DFT results

crystal & space group & system & method & remark & result & measured \\
\hline
MnCu$_{3}$Al$_{6}$ & P3m1 & (11$\bar{2}$0)-oriented surface, d$_{slab}$ = 6.1 Å & GGA-PBEsol & - & surface energy 1.47 J/m2 & - \\
Ti2Nb & - & (001) film, about 13 Å thick, with Hf for the outermost Ti & MGGAC & - & calculated band gap 0.00 eV & - \\
delafossite CuGaO$_{2}$ & R$\bar{3}$m & - & LDA+SOC & - & calculated maximum gap around the Fermi energy 0.944 eV; calculated gap between the highest occupied and lowest unoccupied levels 0.944 eV & band gap 2.55 eV (powder, optical absorption) \\
SrY$_{4}$In$_{5}$ & P4/mmm & (110)-oriented surface, d$_{slab}$ = 10.6 Å & rev-vdW-DF2 & - & D(E) averaged from about 0.2 eV below to about 0.2 eV above E$_{F}$ 0.741 states/eV per atom & - \\
Co$_{2}$Pd$_{2}$Ni$_{3}$ & R3m & (11$\bar{2}$0)-oriented surface, d$_{slab}$ = 6.4 Å & GGA-PBEsol & - & surface energy 2.18 J/m2 & - \\
SnGe$_{2}$ & I4$_{1}$/amd & $\mathrm{In_{Sn}}$, 1 out of 10 & r²SCAN & - & a-axis lattice constant 4.215 Å; c lattice constant 18.09 Å; average bond length at the dopant site (4 nearest neighbors) 2.613 Å; change in cell volume per atom -0.074 % & - \\
ScPdAg & I4mm & - & PET-OMat-S (machine-learned potential) & - & min. optical phonon freq. at Γ (imag. as negative) 114.2 cm⁻¹ & - \\
BaHfS$_{3}$ & R$\bar{3}$c & (10$\bar{1}$0)-oriented surface, d$_{slab}$ = 4.1 Å & GGA-PBEsol & - & surface energy 0.47 J/m2 & - \\
Zr2NiS4 & Cm & neutral Zr-on-Ni antisite, 35-atom cell, from the pure elements & GAM & doubtful: it includes the strain energy of another functional's geometry & defect formation energy 0.58 eV & - \\
tetradymite-type Bi$_{2}$Te$_{2}$Se & R$\bar{3}$m & $\mathrm{As_{Bi}}$, 1 out of 14 & evGW@r2SCAN & - & calculated maximum gap around the Fermi energy 0.643 eV; calculated gap between the highest occupied and lowest unoccupied levels 0.643 eV & undoped Bi2Te2Se (R-3m): band gap 0.3 eV \\
Sc$_{2}$ZrZn & P4/mmm & - & HSE & doubtful & mean Fermi speed 2.851 10⁵ m/s & - \\
Zr$_{4}$NiS$_{8}$ & C2/m & (100)-oriented surface, d$_{slab}$ = 8.4 Å & HSE & doubtful: it includes the strain energy of another functional's geometry & surface energy 1.42 J/m2 & - \\
TaNi$_{4}$P$_{2}$ & P4$_{2}$/mnm & neutral $\mathrm{V_{P}}$, relative to the pure elements, supercell of 28 atoms & HSE & doubtful: it includes the strain energy of another functional's geometry & defect formation energy 3.96 eV & - \\
CaTaIr & P4/nmm & (101)-oriented surface, d$_{slab}$ = 7.5 Å & optPBE-vdW & - & D(E) averaged from about 0.2 eV below to about 0.2 eV above E$_{F}$ 0.938 states/eV per atom & - \\
Mo$_{3}$S$_{5}$Te & - & $\mathrm{Se_{S}}$ (site 3 of 5) in a sheet, 1 out of 15 & HSE & - & calculated maximum gap around the Fermi energy 2.123 eV; calculated gap between the highest occupied and lowest unoccupied levels 2.123 eV & - \\
Ra$_{2}$ScPtO$_{6}$ & Fm$\bar{3}$m & $\mathrm{N_{O}}$, 1 out of 24 & r²SCAN & - & a-axis lattice constant 8.266 Å; average bond length at the dopant site (2 nearest neighbors) 2.063 Å; change in cell volume per atom 0.226 % & - \\
ZrRu$_{2}$SiGe & I4mm & - & r²SCAN & - & formation energy from the elements -0.67 eV per atom & - \\
La2Ir2Cu & Immm & - & PET-MAD-S 1.6 (machine-learned potential) & - & formation energy from the elements -0.60 eV per atom & - \\
ordered AlAs$_{0.5}$Sb$_{0.5}$ & Pmc2$_{1}$ & (010)-oriented surface, d$_{slab}$ = 14.4 Å & r2SCAN+D3(BJ) & - & calculated band gap 1.03 eV & - \\
AgCu$_{5}$ & Cmmm & (010)-oriented surface, d$_{slab}$ = 16.4 Å & r2SCAN+SOC & doubtful: it includes the strain energy of another functional's geometry & surface energy 1.85 J/m2 & - \\
MnFe$_{5}$Co$_{6}$ & C2/m & $\mathrm{Ni_{Co}}$ (next to 6 Fe and 2 Mn), 1 out of 12 & GGA-PBEsol & - & D(E) averaged from about 0.4 eV below to about 0.4 eV above E$_{F}$ 0.800 states/eV per atom; spin polarization near the Fermi level -50.54 %; total spin moment per cell 53 Bohr magnetons; max. atomic spin moment m$_{s}$ 3.016 Bohr magnetons & - \\
ordered Ga$_{0.75}$Al$_{0.25}$P$_{0.5}$As$_{0.5}$ & P$\bar{4}$m2 & $\mathrm{Te_{As}}$, 1 out of 8 & r²SCAN & - & a-axis lattice constant 3.974 Å; c lattice constant 11.12 Å; average bond length at the dopant site (4 nearest neighbors) 2.670 Å; change in cell volume per atom 1.953 % & - \\
BaCa$_{3}$Pd & - & (10-10) film, ~14 Å thick, indexed on the ordered crystal's axes, outermost Ba replaced by Sr & GGA-PBEsol & - & D(E) averaged from about 0.2 eV below to about 0.2 eV above E$_{F}$ 0.828 states/eV per atom & - \\
MgF$_{2}$ & - & (110) film, approximately 10 Å thick & HISS & - & calculated direct band gap 9.259 eV & - \\